{"formula": "Al3NiIr2Y3", "sg": "P31m, no. 157", "case": "neutral native aluminum interstitial (Al_i), 27-atom cell", "xc": "r2SCAN", "average DOS within approximately ±0.4 eV of the Fermi level [states/eV per atom]": 0.501}
{"formula": "Ga2Zn6Mg", "sg": "Immm, no. 71", "case": "neutral native gallium interstitial (Ga_i), 27-atom cell", "xc": "PBEsol", "average DOS within approximately ±0.4 eV of the Fermi level [states/eV per atom]": 0.296}
{"formula": "WTaTi", "sg": "P3m1, no. 156", "case": "molybdenum atom occupying a tantalum lattice site (MoTa), 1 in 9", "xc": "HSE06", "average DOS within approximately ±0.4 eV of the Fermi level [states/eV per atom]": 0.758}
{"formula": "Ni2HfSi2", "sg": "I4/mmm, no. 139", "case": "arsenic atom occupying a silicon lattice site (AsSi), 1 in 18", "xc": "rev-vdW-DF2", "average DOS within approximately ±0.4 eV of the Fermi level [states/eV per atom]": 0.520}
{"formula": "hexagonal yttrium disilicide", "case": "iridium atom occupying a silicon lattice site (IrSi), 6.25% Ir", "xc": "r2SCAN-L", "average DOS within approximately ±0.4 eV of the Fermi level [states/eV per atom]": 0.407}
{"formula": "ordered Ta0.25Nb0.75Mo", "sg": "Pmmm, no. 47", "xc": "r2SCAN", "average DOS within approximately ±0.4 eV of the Fermi level [states/eV per atom]": 0.693}
{"formula": "L12 PtFe3", "observed": "ordered moment = 2.7 μB (for Fe)", "xc": "WC", "average DOS within approximately ±0.4 eV of the Fermi level [states/eV per atom]": 1.287, "spin polarisation in the vicinity of the Fermi level [%]": -21.68, "maximum local spin moment [μB]": 2.587}
{"formula": "Al5Ni3PtTi", "sg": "P1, no. 1", "xc": "r2SCAN+rVV10", "average DOS within approximately ±0.4 eV of the Fermi level [states/eV per atom]": 0.448}
{"formula": "Ga3PdPt4Sr2", "sg": "P-4m2, no. 115", "case": "cadmium atom occupying a gallium lattice site (CdGa) (8-fold site), 1 in 12", "xc": "r2SCAN", "average DOS within approximately ±0.4 eV of the Fermi level [states/eV per atom]": 0.393}
{"formula": "Zn2Hf3Y2", "sg": "R3m, no. 160", "xc": "r2SCAN+D3(BJ)-ATM+SOC", "average DOS within approximately ±0.4 eV of the Fermi level [states/eV per atom]": 0.653}
{"formula": "PtYMg5", "sg": "Cmcm, no. 63", "case": "cadmium atom occupying a magnesium lattice site (CdMg) (10-fold site), 1 in 30", "xc": "PBEsol", "average DOS within approximately ±0.4 eV of the Fermi level [states/eV per atom]": 0.483}
{"formula": "Zr5C4N", "sg": "C2/m", "case": "O substituting for C (site 2 of 2), 1 in 12", "xc": "HISS", "average DOS within approximately ±0.4 eV of the Fermi level [states/eV per atom]": 0.160}
{"formula": "La2Au3GaAl4", "sg": "P-4m2", "case": "neutral Al-on-La antisite, 30-atom cell", "xc": "r2SCAN+SOC", "average DOS within approximately ±0.4 eV of the Fermi level [states/eV per atom]": 0.405}
{"formula": "Al2CuCoRh2Ti2", "sg": "P-4m2, no. 115", "case": "iridium atom occupying a cobalt lattice site (IrCo), 1 in 4", "xc": "PBEsol", "average DOS within approximately ±0.4 eV of the Fermi level [states/eV per atom]": 0.578, "spin polarisation in the vicinity of the Fermi level [%]": 15.14, "total spin magnetic moment of the cell [μB]": 4.517, "maximum local spin moment [μB]": 1.258}
{"formula": "D022 titanium trialuminide", "sg": "I4/mmm, no. 139", "case": "palladium atom occupying an aluminum lattice site (PdAl) (site 2 of 2), 1 in 27", "xc": "vdW-DF3-opt1", "average DOS within approximately ±0.4 eV of the Fermi level [states/eV per atom]": 0.548}
{"formula": "Al3AuNi4", "sg": "P4/mmm, no. 123", "case": "lead atom occupying an aluminum lattice site (PbAl) (site 1 of 3), 1 in 12", "xc": "r2SCAN", "average DOS within approximately ±0.4 eV of the Fermi level [states/eV per atom]": 0.478}
{"formula": "ordered Ta0.5Nb0.5VN2", "sg": "P-6m2, no. 187", "case": "ruthenium atom occupying a tantalum lattice site (Ru_Ta), 1 in 4", "xc": "SCAN+rVV10", "average DOS within approximately ±0.4 eV of the Fermi level [states/eV per atom]": 0.341}
{"formula": "CoRu5W2", "sg": "Amm2, no. 38", "case": "molybdenum atom occupying a tungsten lattice site (MoW) (site 1 of 2), 1 in 8", "xc": "HSE06", "average DOS within approximately ±0.4 eV of the Fermi level [states/eV per atom]": 0.612}
{"formula": "Mo3TiSe5Te3", "sg": "P1, no. 1", "case": "neutral native selenium interstitial (Se_i), 24-atom cell", "xc": "vdW-DF-cx", "average DOS within approximately ±0.4 eV of the Fermi level [states/eV per atom]": 0.383}
{"formula": "ZrMo3S7Te", "sg": "P3m1", "xc": "GFN1-xTB (tight binding)", "remark": "doubtful: it relaxed to a cell whose proportions differ from the given one's by over 8%", "average DOS within approximately ±0.4 eV of the Fermi level [states/eV per atom]": 0.100}
{"formula": "ordered NbWSe2.5Te1.5", "sg": "P1, no. 1", "xc": "LDA", "average DOS within approximately ±0.4 eV of the Fermi level [states/eV per atom]": 0.545}
{"formula": "SnTi3", "sg": "Pm-3m, no. 221", "case": "tantalum atom occupying a tin lattice site (TaSn), 1 in 8", "xc": "HSE06", "average DOS within approximately ±0.4 eV of the Fermi level [states/eV per atom]": 0.867}
{"formula": "ordered MnRuRhSi0.5Ge0.5", "sg": "P-4m2, no. 115", "xc": "r2SCAN", "average DOS within approximately ±0.4 eV of the Fermi level [states/eV per atom]": 0.459, "spin polarisation in the vicinity of the Fermi level [%]": 88.26, "maximum local spin moment [μB]": 3.697}
{"formula": "MoW2NbSe8", "sg": "Cm, no. 8", "case": "neutral tungsten vacancy defect (VW) (site 1 of 2), 24-atom cell", "xc": "rVV10", "average DOS within approximately ±0.4 eV of the Fermi level [states/eV per atom]": 0.218}